DFT results

1. SrCdF4 (strontium cadmium fluoride) (No. 166): GGA-PBEsol computed smallest direct gap 4.468 eV
2. GeAsSe (No. 52), 2D sheet, 3 layers: HSE06@PBE computed smallest direct gap 2.391 eV
3. Bi2Te2S (No. 160), 2D sheet, 1 layer: LDA computed smallest direct gap 1.194 eV; vs experimental value: bulk Bi2Te2S (R-3m): band gap = 0.22 eV (polycrystal, from the Seebeck coefficient against temperature)
4. BiSbSeTe2 (No. 12), 2D sheet, 1 layer: GGA-PBEsol computed smallest direct gap 0.990 eV
5. epsilon-gallium telluride: HSE06@PBE computed smallest direct gap 1.029 eV; vs experimental value: GaTe (P63/mmc): smallest direct gap = 1.45 eV (film, optical transmission)
6. AlIn4P2As3(100) (No. 119), 8.4 Å film: PBEsol0 computed smallest direct gap 2.464 eV
7. hexagonal yttria(11-20) (No. 164), 11.0 Å film: LDA computed smallest direct gap 2.905 eV; vs experimental value: bulk Y2O3 (bixbyite, Ia-3): band gap = 5.5 eV
8. monoclinic GaAlO3 (C2/m), (100) surface, 5.8 Å film: RPBE computed smallest direct gap 3.356 eV; vs experimental value: GaAlO3 (alloy, R-3c): band gap = 6.45 eV (film, XPS energy-loss onset)
9. 4H-gallium selenide, 2D sheet, 2 layers: HSE06@PBE computed smallest direct gap 2.250 eV; vs experimental value: GaSe (P63mc): band gap = 3.5 eV (film, 1 layer, 77 K, scanning tunnelling spectroscopy)
10. Ga3LiNa2S3Se3(10-10) (No. 157), 11.1 Å film: GGA-PBEsol (remark: doubtful: the cells may differ in a second way, such as a distortion that only some of them made, so their differences needn't come from the stated change) computed smallest direct gap 2.137 eV
11. 2H-NbLiS2: HSE06 computed smallest direct gap 2.242 eV
12. 2H-silicon carbide(10-10), 13.3 Å film, hydrogen-capped: MS2 computed smallest direct gap 3.359 eV; vs experimental value: bulk SiC (cubic, F-43m): smallest direct gap = 6.0 eV (300 K)